{"formula": "CsK2Co2O5 (cesium potassium cobalt oxide)", "sg": "R32, #155", "xc": "a learned potential, on a structure that the potential relaxed and DFT didn't", "equilibrium volume V0 from ML force field relaxation only (no DFT relaxation) [Å^3/atom]": 17.23, "MLIP formation energy (MLIP-relaxed structure, no DFT relaxation) [eV per atom]": -1.411, "machine-learned force field energy above the hull of competing phases (MLFF-optimised geometry, not optimised by DFT) [meV/atom]": 59}
{"formula": "MnSnF4 (manganese tin fluoride)", "sg": "Cc, #9", "xc": "r2SCAN meta-GGA", "net spin moment [Bohr magnetons per atom]": 0.00}
{"formula": "LuBiCl6 (lutetium bismuth chloride)", "sg": "P-6, #174", "xc": "HSE06 hybrid DFT", "calculated band gap [eV]": 4.39}
{"formula": "Mn(NH3)S", "sg": "P21/m, #11", "xc": "r²SCAN+rVV10", "maximum local magnetic moment [μ_B]": 3.88, "saturation magnetic polarisation Js [T]": 0.00, "E(lowest non-FM order) − E(FM) [meV per magnetic atom]": -221}
{"formula": "CuMnO(PO4)", "sg": "C2/c, #15", "xc": "r2SCAN meta-GGA", "maximum local magnetic moment [μ_B]": 3.30, "saturation magnetic polarisation Js [T]": 0.40, "E(lowest non-FM order) − E(FM) [meV per magnetic atom]": -25}
{"formula": "Na3LuSb2 (sodium lutetium antimonide)", "sg": "Ibam, #72", "xc": "r2SCAN meta-GGA", "ρ_calc [g/cm³]": 4.16, "energy above the lowest-energy combination of other phases [meV/atom]": 78, "cohesive energy of the solid [eV per atom]": 2.82}
{"formula": "Ta2NbB3S2", "sg": "P3m1, #156", "xc": "r²SCAN+rVV10", "E_f [eV per atom]": -0.94}
{"formula": "Na5AuAs2 (sodium gold arsenide)", "sg": "P63/mmc, #194", "xc": "r²SCAN+rVV10", "atomic volume [Å^3/atom]": 24.5}
{"formula": "Rb2MgCrF6 (rubidium magnesium chromium fluoride)", "sg": "Cmmm, #65", "xc": "r²SCAN+U", "net spin moment [Bohr magnetons per atom]": 0.00}
{"formula": "TaMo4Sn4 intermetallic", "sg": "I4/m, #87", "xc": "r2SCAN meta-GGA", "net spin moment [Bohr magnetons per atom]": 0.00}
{"formula": "NdPtCuGe2", "sg": "P4/nmm", "xc": "DFT (PBE)", "ρ_calc [g/cm³]": 9.67, "DOS(EF) [per eV per atom]": 0.32}
{"formula": "double perovskite Ba2MgReO6", "xc": "r2SCAN meta-GGA", "energy released on CO2 uptake [eV per molecule]": 1.43, "first-step CO2 uptake by mass [%]": 12.6}
{"formula": "Cs2Cd3Se4 (cesium cadmium selenide)", "sg": "Ibam, #72", "xc": "DFT (PBE)", "E_f [eV per atom]": -0.89}
{"formula": "LaCrOS2", "sg": "Pnma, #62", "xc": "r2SCAN meta-GGA", "atomic volume [Å^3/atom]": 17.7, "measured": "volume 17.41 Å³/atom (diffraction)"}
{"formula": "RbNaZrF6", "sg": "P4/nmm", "xc": "DFT (PBEsol)", "atomic volume [Å^3/atom]": 18.0}
{"formula": "LiLuS2", "sg": "R-3m", "xc": "r2SCAN meta-GGA", "r2SCAN high-frequency relative permittivity": 5.48}
{"formula": "LaZrSb (lanthanum zirconium antimonide)", "sg": "P4/nmm, #129", "xc": "r²SCAN+rVV10", "ρ_calc [g/cm³]": 6.94, "energy above the lowest-energy combination of other phases [meV/atom]": 34, "cohesive energy of the solid [eV per atom]": 5.31, "DOS(EF) [per eV per atom]": 0.54}
{"formula": "MgFeGe (magnesium iron germanide)", "sg": "P4/nmm, #129", "xc": "DFT (PBE)", "ρ_calc [g/cm³]": 5.30, "energy above the lowest-energy combination of other phases [meV/atom]": 7, "cohesive energy of the solid [eV per atom]": 3.57, "DOS(EF) [per eV per atom]": 0.27}
{"formula": "CaTa2NbO6 (calcium tantalum niobium oxide)", "sg": "Immm, #71", "xc": "r2SCAN meta-GGA", "ρ_calc [g/cm³]": 8.12, "energy above the lowest-energy combination of other phases [meV/atom]": 25, "cohesive energy of the solid [eV per atom]": 7.08, "DOS(EF) [per eV per atom]": 0.10}
{"formula": "NbV3O6", "sg": "R32", "xc": "r²SCAN+U", "calculated direct gap Eg^dir [eV]": 0.90}
{"formula": "Mg2Sn intermetallic", "sg": "I4/mmm, #139", "xc": "DFT (PBE)", "ρ_calc [g/cm³]": 3.87, "cohesive energy of the solid [eV per atom]": 2.12, "DOS(EF) [per eV per atom]": 0.50, "measured": "Mg2Sn (Fm-3m): density 3.66 g/cm³ (300 K)"}
{"formula": "Sc2Hf5O13", "sg": "P1", "xc": "HSE06 hybrid DFT", "calculated band gap [eV]": 5.55}
{"formula": "behoite (Be(OH)2)", "xc": "an optimally tuned hybrid", "calculated band gap [eV]": 9.86}
{"formula": "Ba2LuPaO6 (barium lutetium protactinium oxide)", "sg": "I4/m, #87", "xc": "r2SCAN meta-GGA", "E_f [eV per atom]": -3.65}
{"formula": "AlV2O5 (aluminum vanadium oxide)", "sg": "Fdd2, #43", "xc": "r²SCAN+U", "ρ_calc [g/cm³]": 3.78, "energy above the lowest-energy combination of other phases [meV/atom]": 95}
{"formula": "Cs2RbCrO4 (cesium rubidium chromium oxide)", "sg": "Pmmn, #59", "xc": "r²SCAN+U", "remark": "the magnetic order is undecided", "net spin moment [Bohr magnetons per atom]": 0.12}
{"formula": "Pd4Pt8Te5 (palladium platinum telluride)", "sg": "I4/mmm, #139", "xc": "r2SCAN meta-GGA", "atomic volume [Å^3/atom]": 19.1}
{"formula": "Rb3Na2Lu5O10 (rubidium sodium lutetium oxide)", "sg": "C2/m, #12", "xc": "r2SCAN meta-GGA", "net spin moment [Bohr magnetons per atom]": 0.00}
{"formula": "MgCrN2 (magnesium chromium nitride)", "sg": "Pna21, #33", "xc": "r²SCAN+rVV10", "atomic volume [Å^3/atom]": 11.6}
{"formula": "K2PtS2 (potassium platinum sulfide)", "sg": "Immm, #71", "xc": "HSEsol", "E_f [eV per atom]": -1.10}
{"formula": "Be3AsP", "sg": "I212121", "xc": "r2SCAN meta-GGA", "atomic volume [Å^3/atom]": 13.9}
{"formula": "KScF4 (potassium scandium fluoride)", "sg": "Cmcm, #63", "xc": "r2SCAN meta-GGA", "net spin moment [Bohr magnetons per atom]": 0.00}